First-principles data

zinc selenide was studied in PET-MAD-S 1.6 (machine-learned potential), where its cell volume per atom equals 22.7 A^3/atom. When ZnSe (F-43m) is measured, the volume is 22.76 Å³/atom (diffraction). Cu4As (space group I4/m) (-2.4% uniaxial strain along [110]) was studied in PET-OMAD-S (machine-learned potential), where its cell volume per atom equals 12.3 A^3/atom. Sn₂GePb₅ (space group #35) (+2% equibiaxial strain in (001)) was studied in r²SCAN, where its cell volume per atom equals 38.2 A^3/atom. Within r²SCAN, Al₂BAs₃ (space group #156) (under 4.5 GPa) is found to have a cell volume per atom of 19.0 A^3/atom. InKRb₂Br₄ (space group #10) was studied in rMS-RPBEl, where its cell volume per atom equals 44.0 A^3/atom. Within MACE-MPA-0 (machine-learned potential), MoTaC2 (space group P3m1) is found to have a cell volume per atom of 12.5 A^3/atom. Within BEEF-vdW, In₄N₃P (space group #156) is found to have a cell volume per atom of 18.6 A^3/atom. AuPd₃ (space group #166) was studied in N12, where its cell volume per atom equals 15.4 A^3/atom. Within r²SCAN, ZnCu₂Ti₃ (space group #123) is found to have a cell volume per atom of 14.7 A^3/atom. KHBr₂ (space group #140) was studied in r2SCAN+D3(BJ), where its cell volume per atom equals 26.7 A^3/atom. Within MACE-MPA-0+D3(BJ) (machine-learned potential), Cd₃Be₂STe₄ (space group #44) is found to have a cell volume per atom of 26.9 A^3/atom. L10 PdNi was studied in PBEsol (remark: doubtful), where its cell volume per atom equals 12.7 A^3/atom. Within PET-OMat-S (machine-learned potential), SnCo₂Ti (space group #139) is found to have a cell volume per atom of 14.1 A^3/atom. Experimentally, SnCo2Ti (Fm-3m) has a volume of 14.02 Å³/atom (diffraction). Within SCAN, Sn2GeSi9 (space group P3m1) is found to have a cell volume per atom of 22.3 A^3/atom. Within LDA, HgBe₃Te₄ (space group #215) (-1.5% equibiaxial strain in (110)) is found to have a cell volume per atom of 23.7 A^3/atom. Within rMS-RPBEl, Mo₅Zr₂Ta (space group #139) is found to have a cell volume per atom of 17.2 A^3/atom. Within SevenNet-0 (machine-learned potential), RhW₃ (space group #223) is found to have a cell volume per atom of 15.7 A^3/atom. zirconium disulfide (space group #186) (-4.5% equibiaxial strain in (0001)) was studied in rev-vdW-DF2, where its cell volume per atom equals 21.2 A^3/atom. Sc₂TeSe₃ (space group #1) was studied in LDA, where its cell volume per atom equals 24.1 A^3/atom. Within PBEsol, Pb₂AcNaSe₃S (space group #71) is found to have a cell volume per atom of 28.0 A^3/atom. Al₃GaPN₂As (space group #6) was studied in rMS-RPBEl, where its cell volume per atom equals 15.7 A^3/atom. Within HSE06, CuAl2-type Ta2Ni (space group I4/mcm) (-1% biaxial strain in the (100) plane) is found to have a cell volume per atom of 15.3 A^3/atom. Experimentally, unstrained Ta2Ni (I4/mcm) has a volume of 15.69 Å³/atom (diffraction). Within r²SCAN, GaInSTe₂ (space group #9) (-1.5% equibiaxial strain in (001)) is found to have a cell volume per atom of 31.1 A^3/atom. cubic perovskite YbCsCl₃ (space group #221) (uniaxial [110] strain of +0.8%) was studied in SG4, where its cell volume per atom equals 30.2 A^3/atom.